DFT results

S (P21/c), ε_[001] = -1.2%, uniaxial / r2SCAN+D3(BJ) / atomic volume 25.0 Å³/atom; vs observed: unstrained S (Fddd): volume 25.76 Å³/atom (298 K, diffraction)